Computed values

Compound & Space group & System & lab value & Theory & Remark & Result \\
\hline
ordered BaZr0.5Ti0.5O3 & Fm-3m, no. 225 & - & - & SevenNet-0 (machine-learned potential) & - & atomic volume 14.2 Å3/atom \\
(010)-oriented ordered Sn0.5Ge0.5O2 surface & Cmmm, no. 65 & t_film = 6.6 Å & - & PBE & - & ionisation energy 7.66 eV \\
ordered Sb2S0.5Se0.5Te2 & Pm, no. 6 & - & - & PET-OMat-S+D3(BJ) (machine-learned potential) & - & bulk modulus B0 33 GPa \\
Fe2PtPd & Pmmm & (110) surface, 4.3 Å film & - & SevenNet-0 (machine-learned potential) & - & surface energy σ 1.25 J/m^2 \\
PbCdI4 & P3m1, no. 156 & neutral cadmium antisite on the lead site, relative to the pure elements, supercell of 24 atoms & - & PET-OMat-S (machine-learned potential) & doubtful: it includes the strain energy of another functional's geometry & formation enthalpy 0.14 eV \\
MnP-type PtGe & Pnma & (100) surface, 8.7 Å film & - & PBEsol & - & vacuum work function 4.87 eV \\
LiBO2 & I-42d, no. 122 & - & LiBO2 (P21/c): optical gap 7.56 eV (vacuum-UV transmission cutoff) & HSE06@PBE & - & calculated minimum direct band gap 9.243 eV \\
Li4Co3OF8 & Cm, no. 8 & neutral vacant fluorine site (site 6 of 8), relative to the pure elements, supercell of 48 atoms & - & PBEsol & - & formation enthalpy 4.20 eV \\
(11-20)-oriented ScAgS2 surface & R3m, no. 160 & t_film = 7.4 Å & - & PBEsol & - & ionisation energy 5.67 eV \\
(010)-oriented SnGeSiN4 surface & P2_1/m, no. 11 & t_film = 6.3 Å & - & HSE03 & - & ionisation energy 6.50 eV \\
Mg4ZnO5 & C2/m & (100) surface, 12.9 Å film & - & LDA & - & electron affinity 4.53 eV \\
ordered Ta0.5Nb0.5WSe4 & P-6m2, no. 187 & - & - & PBE+D3(BJ) & - & length of lattice vector a 3.348 angstrom; c-axis lattice parameter 25.35 angstrom \\
LiFeP & P4/nmm, no. 129 & - & - & PBE & - & electronic DOS in a window of about ±0.4 eV centered on the Fermi energy 0.504 states/eV per atom \\
NbW3Se8 & P-6m2, no. 187 & substitutional arsenic impurity at the selenium site (site 2 of 4), substituted fraction x = 1/24 & - & PET-OMat-S (machine-learned potential) & doubtful: it includes the strain energy of another functional's geometry & energy of substitution 1.16 eV \\
Fe3Sn & Fm-3m & - & Fe3Sn (P63/mmc): ordered moment 2.2 μB (for Fe, saturation magnetisation) & PBEsol & - & electronic DOS in a window of about ±0.2 eV centered on the Fermi energy 0.846 states/eV per atom; average vF 3.336 10⁵ m/s; spin polarisation in the vicinity of the Fermi level -33.00 %; maximum atom-resolved spin moment 2.587 Bohr magnetons \\
Si5C7 & Cm, no. 8 & - & - & r2SCAN & - & atomic volume 10.5 Å3/atom \\
ordered Cd0.4Zn0.6S0.8Te0.2 & R3m, no. 160 & - & - & Stillinger-Weber (force field) & - & frequency of the lowest Γ-point optical mode (negative values denote imaginary frequencies) 41.63 cm⁻¹ \\
ordered Sb2S1.5Se1.5 & Pm, no. 6 & neutral vacant antimony site (next to 3 S and 3 Se), relative to the pure elements, supercell of 40 atoms & - & r2SCAN+rVV10 & doubtful: it includes the strain energy of another functional's geometry & formation enthalpy 2.64 eV \\
spinel Hf3N4 & - & neutral hydrogen in an interstitial position, 28-atom simulation cell, N-rich chemical potentials & - & PBE & doubtful: it includes the strain energy of another functional's geometry & formation enthalpy 0.98 eV \\
rhombohedral BaTiO3 & R3m & V substituting for Ti, 1 in 7 & - & PBEsol & - & cell spin magnetic moment 1 Bohr magnetons; maximum atom-resolved spin moment 0.526 Bohr magnetons \\
zinc-blende AlAs & F-43m & (110) surface, 16.2 Å film & - & PBEsol & doubtful: it includes the strain energy of another functional's geometry & surface energy σ 0.81 J/m^2 \\
α-quartz SiO2 & P3121 & - & volume 12.58 Å³/atom (298 K, diffraction) & non-SCC DFTB (tight binding) & - & atomic volume 12.3 Å3/atom \\
ZnP2O6 & C2/c, no. 15 & - & volume 11.31 Å³/atom (diffraction) & RPBE & - & atomic volume 12.4 Å3/atom \\
ordered Al0.5Ga0.5As & Cm, no. 8 & - & - & optB88-vdW & doubtful: it includes the strain energy of another functional's geometry & mixing energy relative to GaAs and AlAs in the P63mc structure 3.126 meV/atom \\